DFT results

When LiClF in I4/mmm is calculated with PBEsol+D3(BJ), the theoretical min. direct gap is 1.202 eV. We ran CAM-B3LYP on Au3TaTe4 in P-43m and found that its theoretical min. direct gap is 4.347 eV. We ran HISS on Ba2GeSe4 in Ama2 ((001) biaxial strain, ε = -2.4%) and found that its theoretical min. direct gap is 3.120 eV. We ran HSE06 hybrid DFT on MgCdZnTe2Se in C2 and found that its theoretical min. direct gap is 2.116 eV. We ran HSE06 hybrid DFT on Cd3ZnS3Te in P3m1 ((0001) biaxial strain, ε = -3%) and found that its theoretical min. direct gap is 0.379 eV. When Hg4CdSeTe4 in R3m (with the lattice vectors of Hg4ZnSeTe4) is calculated with B3LYP, the theoretical min. direct gap is 0.231 eV. We ran HSE12 on LiHfIrSi in F-43m and found that its theoretical min. direct gap is 3.339 eV. When Li3VSe2Te2 in Cmm2 (with the lattice vectors of Li3NbSe2Te2) is calculated with HSE06 hybrid DFT, the theoretical min. direct gap is 2.299 eV. When InAl3PAs3 in Pmm2 (at 4 GPa) is calculated with r2SCAN+D3(BJ)-ATM, the theoretical min. direct gap is 1.607 eV. We ran PBEsol+U on MgCdZn2S4 in R3m (ε_[11-20] = -2.4%, uniaxial) and found that its theoretical min. direct gap is 1.604 eV. We ran HSE06 hybrid DFT on Ba3Lu4O9 in R3 (+2.25% [1-100]/[0001] shear strain) and found that its theoretical min. direct gap is 4.999 eV. Measurements on unstrained Ba3Lu4O9 (R3) find a band gap of 5.64 eV (powder, diffuse reflectance). When SrCaNI in P-3m1 is calculated with PBE0, the theoretical min. direct gap is 3.879 eV. When LaSeCl in Pnma is calculated with GW (G0W0 from r2SCAN), the theoretical min. direct gap is 2.578 eV. When In3AsS2Se4 in Cm (with the lattice vectors of Sb3AsS2Se4) is calculated with HSE06+D3(BJ), the theoretical min. direct gap is 1.246 eV. We ran revPBE0 on Ag2ZnSiO4 in Pc (-3% biaxial strain in the (001) plane) and found that its theoretical min. direct gap is 3.228 eV. We ran PBE0 on MgSnS2 in P6_3mc and found that its theoretical min. direct gap is 3.087 eV.